Computed values

formula  symmetry  system  method  atomic volume [Å3/atom]  experiment
SrAg2ZrSe4  Cmm2, #35  -  AM05  24.3  -
diamond cubic Si  Fd-3m, #227  -  DFT-r2SCAN  20.2  volume 20.02 Å³/atom (298 K, diffraction)
CoPtNi2Si4  Pm, #6  -1% strain applied along the [001] axis  DFT-PBEsol  12.5  -
InAsAl2N4  P-42m, #111  -  PW91  13.1  -
NbSnS4  C2/m, #12  +1.6% biaxial strain parallel to (100)  PBE+D3(BJ)  21.4  -
low cristobalite (SiO2)  -  -  r2SCAN+D4  13.7  volume 14.11 Å³/atom (10 K, diffraction)
marcasite-type OsP2  Pnnm  -  DFT-r2SCAN  14.8  volume 14.45 Å³/atom (120 K, diffraction)
Sr2HfTiO6  P4/mmm, #123  P = 10 GPa  DFT-PBE  12.6  -